At the MACE-MPA-0 (machine-learned potential) level, AuCoNbY (space group Amm2, #38) (at 12 GPa) shows a mean atomic volume of 17 Å3/atom. According to PET-OMAD-S (machine-learned potential), GeSn (space group Pmna, #53) (+0.5% biaxial strain in the (001) plane) has a mean atomic volume of 28 Å3/atom. At the DFT-LDA level, Ge5SiSn2 (space group I-42m, #121) (+1% biaxial strain in the (001) plane) shows a mean atomic volume of 24 Å3/atom. At the PET-MAD-S 1.6+D3(BJ) (machine-learned potential) level, MoSe4W (space group P-6m2, #187) (+2% biaxial strain in the (0001) plane) shows a mean atomic volume of 21 Å3/atom. According to PET-OMat-S (machine-learned potential), TaVCrC (space group P-3m1) (at 12 GPa) has a mean atomic volume of 12 Å3/atom. According to SevenNet-l3i5 (machine-learned potential), germanium (Ge) (space group Cmcm, #63) has a mean atomic volume of 26 Å3/atom. In experiments on Ge (Fd-3m), the volume is 22.64 Å³/atom (298 K, diffraction). At the r2SCAN meta-GGA level, lithium niobite (LiNbO2) shows a mean atomic volume of 10 Å3/atom. In experiments on it, the volume is 9.66 Å³/atom (diffraction). At the DFT (PBE) level, CdMgO4Zn2 (space group P3m1, #156) (P3m1 order with 30% unlike pairs) shows a mean atomic volume of 13 Å3/atom. At the DFT (PBE) level, Ba3O8Ti3 (space group C2/m, #12) shows a mean atomic volume of 14 Å3/atom. According to DFT (PBE), Pb2Pd (space group I4/mcm, #140) has a mean atomic volume of 25 Å3/atom. As measured, it has a volume of 22.95 Å³/atom (diffraction). At the DFT (PBEsol) level, AgMgHBr2 (space group P2/m) shows a mean atomic volume of 20 Å3/atom. According to WC, S3SeTeZn5 (space group Imm2, #44) (-1.5% biaxial strain in the (001) plane) has a mean atomic volume of 21 Å3/atom. At the DFT (PBEsol) level, F6GeKNa (space group F-43m, #216) shows a mean atomic volume of 15 Å3/atom. According to DFT (PBEsol), GaInTe2 (space group I4/mcm, #140) (+1.2% biaxial strain in the (001) plane) has a mean atomic volume of 29 Å3/atom. At the DFT-LDA level, GeSnTe4 (space group P-3m1, #164) shows a mean atomic volume of 28 Å3/atom. At the DFT (PBE) level, K3NaS2O8 (space group P-3m1) (at 7.5 GPa) shows a mean atomic volume of 13 Å3/atom. Measurements on K3NaS2O8 (P-3m1) at ambient pressure find a volume of 14.59 Å³/atom (diffraction).